According to r2SCAN+U+rVV10, Suzuki-phase Na<sub>6</sub>MnBr<sub>8</sub> has a largest sphere-integrated spin magnetic moment of 4.59 Bohr magnetons. According to r2SCAN, Br1 C2 N2 Ni1 Rb1 (space group No. 139) has a largest sphere-integrated spin magnetic moment of 1.58 Bohr magnetons. According to r2SCAN, Cr2 Ir3 V1 (space group No. 65) has a largest sphere-integrated spin magnetic moment of 2.53 Bohr magnetons. According to r2SCAN+U+rVV10, Br4 Cs1 In1 Mn1 (space group No. 11) has a largest sphere-integrated spin magnetic moment of 4.38 Bohr magnetons. At the r2SCAN level, Co1 Sn3 V12 (space group No. 47) shows a largest sphere-integrated spin magnetic moment of 1.48 Bohr magnetons. At the r2SCAN+rVV10 level, Np3 Pb2 S8 (space group No. 12) shows a largest sphere-integrated spin magnetic moment of 2.92 Bohr magnetons. According to r2SCAN+U, CaWBO5 (space group C2/c) has a largest sphere-integrated spin magnetic moment of 0.43 Bohr magnetons and an energy of the most stable non-altermagnetic spin configuration with respect to the most stable altermagnetic one of -14 meV per magnetic atom. At the r2SCAN+U level, Co2(PO4)(OH) (space group Pnnm) shows a largest sphere-integrated spin magnetic moment of 2.60 Bohr magnetons, a mean spin splitting ⟨ΔE<sub>s</sub>⟩ of the filled bands (topmost 1 eV) of 0.010 eV, an avg. spin splitting (CBM to CBM + 1 eV) of 0.00 eV and an energy of the most stable non-altermagnetic spin configuration with respect to the most stable altermagnetic one of 3.7 meV per magnetic atom. According to r2SCAN, La2 Mn1 S5 Y1 (space group No. 36) has a largest sphere-integrated spin magnetic moment of 3.96 Bohr magnetons and an energy of the most stable non-altermagnetic spin configuration with respect to the most stable altermagnetic one of -57 meV per magnetic atom. According to r2SCAN, Ge4 La3 Sr3 (space group No. 38) has a largest sphere-integrated spin magnetic moment of 0.14 Bohr magnetons. At the r2SCAN level, YMnSi (space group Pnma) shows a largest sphere-integrated spin magnetic moment of 3.65 Bohr magnetons and an energy of the most stable non-altermagnetic spin configuration with respect to the most stable altermagnetic one of -27 meV per magnetic atom. According to r2SCAN, FeIr2Al8 (space group Immm) has a largest sphere-integrated spin magnetic moment of 1.88 Bohr magnetons. According to r2SCAN, vanadium monosulfide (space group No. 187) has a largest sphere-integrated spin magnetic moment of 0.61 Bohr magnetons. According to r2SCAN, B1 Gd3 S6 (space group No. 36) has a largest sphere-integrated spin magnetic moment of 6.96 Bohr magnetons and an energy of the most stable non-altermagnetic spin configuration with respect to the most stable altermagnetic one of -0.3 meV per magnetic atom. According to r2SCAN+U+rVV10, Cl6 Cr1 K2 Mn1 (space group No. 87) has a largest sphere-integrated spin magnetic moment of 4.44 Bohr magnetons. At the r2SCAN+U level, LaPu2F11 (space group Ibam) shows a largest sphere-integrated spin magnetic moment of 3.52 Bohr magnetons and an energy of the most stable non-altermagnetic spin configuration with respect to the most stable altermagnetic one of -1.7 meV per magnetic atom. According to r2SCAN, YCo2In (space group Pmma) has a largest sphere-integrated spin magnetic moment of 1.92 Bohr magnetons and an energy of the most stable non-altermagnetic spin configuration with respect to the most stable altermagnetic one of -240 meV per magnetic atom. According to r2SCAN+U, Cu1 F4 Li2 (space group No. 91) has a largest sphere-integrated spin magnetic moment of 0.80 Bohr magnetons and an energy of the most stable non-altermagnetic spin configuration with respect to the most stable altermagnetic one of -1.1 meV per magnetic atom. According to r2SCAN, Ag1 C2 O6 Pb1 (space group No. 15) has a largest sphere-integrated spin magnetic moment of 0.36 Bohr magnetons. According to r2SCAN+U+rVV10, Cs4 Fe1 O3 (space group No. 2) has a largest sphere-integrated spin magnetic moment of 3.21 Bohr magnetons. According to r2SCAN, LaCoRhGa2 (space group P21/m) has a largest sphere-integrated spin magnetic moment of 1.19 Bohr magnetons. According to r2SCAN, Pd9 V1 Zn2 (space group No. 123) has a largest sphere-integrated spin magnetic moment of 1.45 Bohr magnetons. According to r2SCAN+U, Co1 O6 Sr2 Te1 (space group No. 2) has a largest sphere-integrated spin magnetic moment of 2.61 Bohr magnetons. Experiment gives Co1 O6 Sr2 Te1 (P21/c) an ordered moment of 2.25 μB (for Co, 4 K, neutron powder diffraction). At the r2SCAN level, Ti2CrGe6 (space group C222) shows a largest sphere-integrated spin magnetic moment of 2.66 Bohr magnetons.